With DFT (PBE), we obtain for Ti$_2$AlC MAX phase (remark: without LO-TO splitting) a top optical phonon of 642 cm⁻¹.
In the lab, PtS2 (P-3m1) shows a highest zone-centre phonon of 343 cm⁻¹ (film, Raman). With HSE06+D3, we obtain for 1T-platinum(IV) sulfide [P-3m1, #164] (remark: without LO-TO splitting) a top optical phonon of 360 cm⁻¹.
In experiments on RbCoF3 (Pm-3m), the highest zone-centre phonon is 372.6 cm⁻¹ (infrared reflectivity fit). Calculations on RbCoF3 [Pm-3m] with PBE+U (remark: without LO-TO splitting) yield a top optical phonon of 336 cm⁻¹.
Experiment gives ZnS (F-43m) a highest zone-centre phonon of 277.5 cm⁻¹ (16 K, Raman scattering). Calculations on zinc-blende ZnS with r2SCAN+D4 (remark: without LO-TO splitting) yield a top optical phonon of 279 cm⁻¹.
With PET-OMat, harmonic, on a structure that the potential relaxed and DFT didn't, we obtain for rock-salt lanthanum monosulfide [Fm-3m, #225] (remark: without LO-TO splitting) a top optical phonon of 251 cm⁻¹.
Experiment gives SiP2O7 (Pa-3) a highest zone-centre phonon of 1234 cm⁻¹ (cubic, polycrystal, Ag mode, Raman spectroscopy). With rVV10, we obtain for cubic silicon pyrophosphate [Pa-3, #205] (remark: without LO-TO splitting) a top optical phonon of 1283 cm⁻¹.
As measured, TbMnO3 (Pnma) has a highest zone-centre phonon of 612.2 cm⁻¹ (powder, polarized micro-Raman at room temperature). With PET-OMat, harmonic, on a structure that the potential relaxed and DFT didn't, we obtain for orthorhombic terbium manganite [Pnma, #62] (remark: without LO-TO splitting) a top optical phonon of 570 cm⁻¹.
With r2SCAN+D4, we obtain for Sc3CrO6 [R-3] (remark: without LO-TO splitting) a top optical phonon of 703 cm⁻¹.
In experiments on Ag2WO4 (Fd-3m), the highest zone-centre phonon is 912 cm⁻¹ (powder, micro-Raman). With LAK, we obtain for orthorhombic silver(I) tungstate [Pnn2, #34] (remark: without LO-TO splitting) a top optical phonon of 894 cm⁻¹.
As measured, SrSe (Fm-3m) has a zone-centre TO phonon of 141 cm⁻¹. With revPBE, we obtain for B1 strontium selenide (remark: without LO-TO splitting) a top optical phonon of 120 cm⁻¹.
In experiments on ZnGa2O4 (Fd-3m), the highest zone-centre phonon is 714 cm⁻¹ (Raman). With B3LYP, we obtain for spinel zinc gallate [Fd-3m, #227] (remark: without LO-TO splitting) a top optical phonon of 698 cm⁻¹.
Experimentally, ZrS2 (P-3m1) has a highest zone-centre phonon of 332.7 cm⁻¹ (1T trigonal (phase I), powder, Raman scattering). Calculations on 1T-zirconium(IV) sulfide [P-3m1, #164] with PBE0 (remark: without LO-TO splitting) yield a top optical phonon of 343 cm⁻¹.
Calculations on honeycomb sodium iridate with DFT (PBE) (remark: without LO-TO splitting) yield a top optical phonon of 535 cm⁻¹.
Measurements on KMgF3 (Pm-3m) find a highest zone-centre phonon of 498 cm⁻¹ (cubic perovskite, highest of three infrared-active f1u modes, infrared absorption). With r2SCAN0, we obtain for perovskite KMgF3 [Pm-3m] (remark: without LO-TO splitting) a top optical phonon of 484 cm⁻¹.
Measurements on CsCl (Pm-3m) find a highest zone-centre phonon of 101 cm⁻¹ (film, far-infrared transmission). With SCAN, we obtain for α-cesium chloride [Pm-3m, #221] (remark: without LO-TO splitting) a top optical phonon of 98 cm⁻¹.
Experimentally, HgSe (F-43m) has a highest zone-centre phonon of 133 cm⁻¹ (90 K, Raman scattering). With rev-vdW-DF2, we obtain for zinc-blende HgSe [F-43m] (remark: without LO-TO splitting) a top optical phonon of 117 cm⁻¹.
When NaF (Fm-3m) is measured, the highest zone-centre phonon is 250.5 cm⁻¹. With SCAN, we obtain for rock-salt sodium fluoride [Fm-3m, #225] (remark: without LO-TO splitting) a top optical phonon of 276 cm⁻¹.
Experiment gives Ti3AlC2 (P63/mmc) a highest zone-centre phonon of 663 cm⁻¹ (by Raman scattering). With HSEsol, we obtain for Ti3AlC2 [P63/mmc] (remark: without LO-TO splitting) a top optical phonon of 706 cm⁻¹.
Experiment gives CdO (Fm-3m) a highest zone-centre phonon of 262 cm⁻¹ (rocksalt, infrared measurements). With PET-OMAD, harmonic, on a structure that the potential relaxed and DFT didn't, we obtain for cubic cadmium(II) oxide [Fm-3m, #225] (remark: without LO-TO splitting) a top optical phonon of 264 cm⁻¹.
In experiments on LiF (Fm-3m), the highest zone-centre phonon is 305.2 cm⁻¹. With revPBE, we obtain for lithium fluoride (remark: without LO-TO splitting) a top optical phonon of 234 cm⁻¹.
Calculations on AlB2-type MgB2 [P6/mmm] with vdW-DF3-opt2 (remark: without LO-TO splitting) yield a top optical phonon of 685 cm⁻¹.
Experimentally, NaCl (Fm-3m) has a highest zone-centre phonon of 164 cm⁻¹ (film, far-infrared transmission). Calculations on table salt with PBE0 (remark: without LO-TO splitting) yield a top optical phonon of 158 cm⁻¹.
In the lab, CuO (C2/c) shows a highest zone-centre phonon of 633.5 cm⁻¹ (monoclinic tenorite, powder, in situ Raman). With revTPSS, we obtain for monoclinic copper(II) oxide (remark: without LO-TO splitting) a top optical phonon of 549 cm⁻¹.
In the lab, SrS (Fm-3m) shows a zone-centre TO phonon of 194 cm⁻¹ (NaCl type). Calculations on rock-salt strontium sulphide [Fm-3m, #225] with OFR2 (remark: without LO-TO splitting) yield a top optical phonon of 188 cm⁻¹.